Calculations on NaInGa2S4 [I4/m] with DFT (LDA) yield a volume of 22.2 Å³/atom.
With DFT-PBEsol, we obtain for chalcopyrite magnesium silicon phosphide a volume of 20.7 Å³/atom. When it is measured, the volume is 20.65 Å³/atom (diffraction).
With BEEF-vdW, we obtain for SiC [Cmmm] (at 6 GPa) a volume of 13.9 Å³/atom. Measurements on SiC (27-layer polytype, R3m) at ambient pressure find a volume of 10.34 Å³/atom (diffraction).
Calculations on Au3Sn6BiSb2 [C2/m] (+0.75% uniaxial strain along [001]) with DFT-PBEsol yield a volume of 25.5 Å³/atom.
Calculations on ordered K0.75Rb0.25Cl [Cmmm] with DFT-PBEsol yield a volume of 31.6 Å³/atom.
With r2SCAN+rVV10, we obtain for PtTeI2 [P2_1/m] a volume of 32.9 Å³/atom.
Calculations on ordered Sn2.5Si1.5C [R3m] with HSE03 yield a volume of 20.3 Å³/atom.
Calculations on IrCuAl2 [Cmme] with DFT-r2SCAN yield a volume of 13.3 Å³/atom.
With rVV10, we obtain for MgSnO3 [P21/m] (-3% biaxial strain in the (001) plane) a volume of 13.6 Å³/atom.
Calculations on Hf3AgGa2 [P4/mmm] with optPBE-vdW yield a volume of 18.8 Å³/atom.
With DFT-PBEsol, we obtain for magnesium selenide (MgSe) [R3m] (+2% uniaxial strain along [1-100]) a volume of 26.3 Å³/atom.
With vdW-DF3-opt1, we obtain for lithium aluminum telluride (LiAlTe2) [P3m1] a volume of 26.2 Å³/atom.
Calculations on TiMoCu [P4/nmm] (+1.5% biaxial strain in the (100) plane) with DFT-PBEsol yield a volume of 14.4 Å³/atom.
With DFT-HSE06, we obtain for NbNiSn [F-43m] (at 3 GPa) a volume of 17.2 Å³/atom.
With DFT-r2SCAN, we obtain for ordered BaSe0.5Te0.5 [R3m] a volume of 40.2 Å³/atom.
Calculations on Ti2Ag4Ni2B [I4/mmm] with r2SCAN+rVV10 yield a volume of 14.6 Å³/atom.
With SevenNet-0 (machine-learned potential), we obtain for ordered Sn0.5Ge0.25Si0.25 [Pmm2] (remark: doubtful: it relaxed to a cell whose proportions differ from the given one's by over 8%) a volume of 28.3 Å³/atom.
Calculations on V3PdAu [Fmm2] with r2SCAN+SOC yield a volume of 14.3 Å³/atom.
With mBEEF, we obtain for ordered Cd0.25Zn0.75S [R3m] (at 3 GPa) a volume of 20.6 Å³/atom.
Calculations on BeMg3Te4 [P-43m] with DFT-PBEsol yield a volume of 30.2 Å³/atom.
Calculations on PbSnTe2 [R-3m] with DFT (LDA) yield a volume of 31.3 Å³/atom.
Calculations on ordered Zn0.2Hg0.8S0.2Se0.2Te0.6 [Cm] with DFT-PBEsol yield a volume of 29.7 Å³/atom.
Calculations on barium stannate (BaSnO3) [R-3] with MACE-MPA-0 (machine-learned potential) yield a volume of 16.9 Å³/atom. In the lab, BaSnO3 (Pm-3m) shows a volume of 13.87 Å³/atom (diffraction).
With r2SCAN+D3(BJ), we obtain for Zr2V2W3 [R-3m] a volume of 16.4 Å³/atom.
Calculations on SrMgSn3 [I-4m2] with vdW-DF3-opt1 yield a volume of 29.0 Å³/atom.
Calculations on discandium carbide (Sc2C) [R-3m] with DFT-HSE06 yield a volume of 17.6 Å³/atom.
Calculations on KO2Cl [Cmcm] with AM05 yield a volume of 18.9 Å³/atom. As measured, it has a volume of 18.07 Å³/atom (293 K, diffraction).
Calculations on ordered CsIn0.5Ga0.5H2 [Amm2] with DFT-PBEsol yield a volume of 23.5 Å³/atom.
With optB86b-vdW, we obtain for YZrN2 [R-3m] a volume of 13.0 Å³/atom.
With LAK, we obtain for TiMoNiAu [P4mm] a volume of 15.6 Å³/atom.
Calculations on lithium hexafluorotantalate (LiTaF6) [C2/m] with DFT-PBEsol yield a volume of 15.0 Å³/atom.
Calculations on BaRhIrAl2 [I-4m2] with PET-OMat-S (machine-learned potential) yield a volume of 21.5 Å³/atom.